DFT results

## B3 zinc oxide, biaxial ε_∥ = -2%, (111) plane
PBEsol+D3(BJ) results
volume per atom: 11.5 Å³/atom
lab value: unstrained ZnO (P63mc): volume 11.90 Å³/atom (293 K, diffraction)